| Crystal | Symmetry | System | Method | Result | measured |
|---|---|---|---|---|---|
| Li3CaMnN3 | R-3 | - | r2SCAN | energy of formation -0.81 eV per atom | - |
| Sr₂As | I4/mmm, no. 139 | - | r2SCAN | density 4.21 g/cm³; energy above competing phases 88 meV/atom; cohesive energy 3.20 eV/atom; states at Fermi level 0.24 per eV per atom | - |
| GaAgCl₄ | P4̄2c, no. 112 | - | r2SCAN | net moment 0.00 μB per atom | - |
| NiMoSi | Pnma, no. 62 | - | r2SCAN | shear modulus 100.8 GPa; Young's modulus 266 GPa | - |
| Pd₂BaGe₂ | I4/mmm, no. 139 | - | r2SCAN | shear modulus 22 GPa; Young's modulus 58 GPa | - |
| Ba2HfWO6 | Fm-3m | - | r2SCAN | largest atomic moment 0.74 μB; magnetisation 0.00 T; size of the spin polarisation at Fermi level 0.0 %; lead of parallel spins over the best other order -80 meV per magnetic atom | - |
| In₂CaS₄ | P3̄m1, no. 164 | gap: HSE06, wavelength: 589, thickness: 500 | r²SCAN+rVV10 with independent particles and HSE06's gap, at long wavelengths | long-wave refractive index by independent particles 2.29; long-wave birefringence by independent particles 0.106 | - |
| SnMgP₂ | Cmmm, no. 65 | - | r²SCANh | volume 26.2 Å³ per atom | - |
| AgKO₂ | Cmcm, no. 63 | - | r2SCAN | volume 18.7 Å³ per atom | - |
| OsLaSr₂O₆ | Pc, no. 7 | - | r2SCAN | energy of formation -2.65 eV per atom | - |
| NaSbS₂ | Fdd2, no. 43 | - | HSE06 | calculated least direct gap 1.69 eV | NaSbS2 (alloy, Fm-3m): smallest direct gap 2.0 eV (film, optical absorption) |
| RbFeC₂O₆ | R3̄, no. 148 | - | r2SCAN | energy of formation -1.66 eV per atom | - |
| C₂PN₃Cl₄ | Cmcm, no. 63 | - | r²SCAN+D4 | density 2.04 g/cm³; energy above competing phases 156 meV/atom | - |
| AcAlTeO₆ | P312, no. 149 | - | HSE06 | calculated band gap 5.32 eV | - |
| CuSiB6S2 | C2/m | - | r²SCAN+rVV10 | volume 11.4 Å³ per atom | - |
| Lu₁₀O₂₃Se₄ | P1, no. 1 | - | HSE06 | volume 14.0 Å³ per atom | - |
| Ti₂SF | P6̄m2, no. 187 | - | PBE | density 3.88 g/cm³; cohesive energy 5.23 eV/atom; states at Fermi level 1.03 per eV per atom | - |
| Ga₂Ir₂Eu | I4/mmm, no. 139 | - | r2SCAN | shear modulus 52 GPa; Young's modulus 136 GPa | - |
| BeYBN | P4/nmm, no. 129 | - | PBE | density 4.65 g/cm³; energy above competing phases 102 meV/atom; cohesive energy 5.77 eV/atom; states at Fermi level 0.20 per eV per atom | - |
| BaNi2F6 | Fm-3m | - | r2SCAN | density 4.84 g/cm³; energy above competing phases 27 meV/atom; cohesive energy 4.74 eV/atom | - |
| ReAgO₄ | I4₁/a, no. 88 | - | HSE06 | calculated band gap 4.20 eV | - |
| YLa₃N₂Te₃ | Cm, no. 8 | - | r²SCANh | volume 28.2 Å³ per atom | - |
| PbRhMgSc | F4̄3m, no. 216 | - | r2SCAN | energy of formation -0.41 eV per atom | - |
| In₂NiS₄ | P3̄m1, no. 164 | - | HSE06 | calculated least direct gap 1.72 eV | - |
| Cu₃O₄ | P2₁/c, no. 14 | - | a test of r²SCAN+rVV10's magnetic order (no splitting calculated) | mean altermagnetic splitting in HSE06 0.000 eV | - |
| Ta5V7B8 | Amm2 | - | r2SCAN | energy of formation -0.78 eV per atom | - |
| YBH₄Br₂ | C2/m, no. 12 | - | r²SCAN+rVV10 | net moment 0.00 μB per atom | - |
| Rh₂LaH₄ | I4₁/a, no. 88 | - | r2SCAN | volume 10.5 Å³ per atom | - |
| Na₃(HSO₄)(SO₄)·2H₂O | P1, no. 1 | - | r2SCAN | density 2.30 g/cm³; energy above competing phases 20 meV/atom; cohesive energy 4.01 eV/atom | - |
| Na2PbI4 | C2/m | - | DD-r²SCANH with spin-orbit coupling | calculated band gap 3.47 eV | - |
| ordered Ba₀.₅Ca₀.₅ | Fd3̄m, no. 227 | - | r2SCAN | energy of formation 0.01 eV per atom | - |
| Os₂Na₂O₉ | R3̄, no. 148 | - | r2SCAN | volume 14.9 Å³ per atom | - |